Simulation summary

When GaAl3Ag4Te8 (#8) is calculated with r²SCAN, the lattice constant a is 12.58 Å, the lattice constant b is 8.861 Å, the lattice constant c is 8.904 Å, the density is 5.364 g/cm³, the mean distance to the nearest neighbour is 2.617 Å and the β of the conventional cell is 90.13 °.

When Ti2CN (#164) (P-3m1 ordered phase, 100% dissimilar pairs) is calculated with WC, the computed band gap is 0.0 eV.

When InCuNi2 (#59) is calculated with PET-OMat-S (machine-learned potential), the volume is 13 Å³/atom.

In experiments on AuRbSe (Cmcm), a = 6.782, b = 8.332, c = 6.744 Å (diffraction, on the paper's own axes). When AuRbSe (#63) (biaxial ε_∥ = +1%, (001) plane) is calculated with GGA-PBEsol, the lattice constant a is 6.830 Å, the lattice constant b is 8.444 Å, the lattice constant c is 6.729 Å, the density is 6.185 g/cm³, the mean distance to the nearest neighbour is 2.771 Å and the shortest distance from Rb to its first shell of neighbours is 3.465 Å.

When ZrTiPd2Si2 (P-4m2) is calculated with N12, the lowest optical phonon at the zone centre (negative if imaginary) is 117.9 cm⁻¹.

When ZrRh2Cu (I4/mmm) is calculated with MS2, the density of states within about 0.2 eV of the Fermi level is 0.838 states/eV per atom and the mean Fermi velocity is 3.199 10⁵ m/s.

We ran HISS on Pt2RhNi3 (#156) (remark: doubtful) and found that its volume is 14 Å³/atom.

When unstrained C (R-3m) is measured, the volume is 8.74 Å³/atom (diffraction). We ran rev-vdW-DF2 on rhombohedral graphite (C) (uniaxial strain ε = -1.5% along [11-20]) and found that its volume is 9 Å³/atom.

We ran DFT-LDA on W3CrTa4N4 (#107) (biaxial ε_∥ = +3%, (001) plane) and found that its computed band gap is 0.0 eV.

When V2Pd3S8 (#164) is calculated with HSE06+D3(BJ), the computed band gap is 1.9 eV.

When Zr4AuCu (I422) is calculated with SevenNet-l3i5 (machine-learned potential) (remark: without LO-TO splitting), the highest zone-center phonon is 180 cm-1.

When unstrained PtS (P42/mmc) is measured, the volume is 18.36 Å³/atom (diffraction). We ran HSE on PtS (#84) (biaxial ε_∥ = +2%, (100) plane) and found that its volume is 17 Å³/atom.

When Sn2Rh2YMg (#164) (in the MgYRh2Ge2 lattice) is calculated with r2SCAN+SOC, the density of states within about 0.2 eV of the Fermi level is 0.383 states/eV per atom.

We ran r²SCAN on AuAlSe2 (I-42d) and found that its hole mass (harmonic mean over directions) is 0.239 m_e.

When BiPd2Te (#187) is calculated with r²SCAN, the bulk modulus is 102 GPa.

We ran HISS on IrFeLaAsP (#21) and found that its computed band gap is 0.0 eV.

We ran HSE on Ca4As2BrI (#166) and found that its computed band gap is 2.2 eV.

When BaRuGeO6 (P312) is calculated with TASK, the computed band gap is 0.0 eV.

When Pt3Cu4Sn (C2/m) is calculated with HSE (remark: doubtful: it includes the strain energy of another functional's geometry), the formation energy is -0.3 eV/atom.

We ran CHGNet 0.3.0 (machine-learned potential) on SnPb4Se2Te3 (#166) and found that its volume is 33 Å³/atom.

When MoRb4S4 (#215) is calculated with GGA-PBEsol, the Poisson's ratio (Hill average) is 0.288, the longitudinal speed of sound in a polycrystal is 2.931 km/s, the transverse speed of sound in a polycrystal is 1.600 km/s and the elastic Debye temperature is 167.3 K.

We ran PBEsol+DMFT on ZnCu2Mn (#123) (biaxial ε_∥ = -0.5%, (001) plane) and found that its computed band gap is 0.0 eV.

When AgYS2O8 (C2/m) is calculated with HSE, the computed band gap is 5.4 eV.

We ran r²SCAN on Pt3V2 (#139) and found that its formation energy is -0.6 eV/atom.